DFT results

## C4H2N4S4 (C2/c), external pressure of 4.5 GPa
HSE06+D3 results
lattice constant a: 8.980 Å
lattice constant b: 4.538 Å
c: 16.83 Å
density ρ: 2.307 g/cm³
⟨d_NN⟩: 1.356 Å
shortest H–X distance (X in the first shell): 1.081 Å
expt.: C4H2N4S4 (C2/c): a = 9.706, b = 4.898, c = 18.008 Å (single crystal, 291 K, single-crystal X-ray diffraction, on the paper's own axes)

## Ti3NbMn4 (Pmmm)
DFT-r2SCAN results
lattice constant a: 2.987 Å
lattice constant b: 4.227 Å
c: 8.436 Å
density ρ: 7.112 g/cm³
⟨d_NN⟩: 2.570 Å
shortest Mn–X distance (X in the first shell): 2.548 Å

## Ti3Sn (Cmcm)
DFT-r2SCAN results
lattice constant a: 5.734 Å
lattice constant b: 10.50 Å
c: 4.738 Å
density ρ: 6.107 g/cm³
⟨d_NN⟩: 2.819 Å
expt.: a = 5.87, b = 10.37, c = 4.76 Å (93 K, powder X-ray diffraction, on the paper's own axes); Ti3Sn (P63/mmc): density 6 g/cm³

## PuOs2 (Fd-3m)
DFT-PBEsol results
lattice constant a: 7.470 Å
density ρ: 19.90 g/cm³
⟨d_NN⟩: 2.793 Å
expt.: a = 7.53 Å (diffraction); PuOs2 (MgZn2 type, P63/mmc): density 19.2 g/cm³ (X-ray)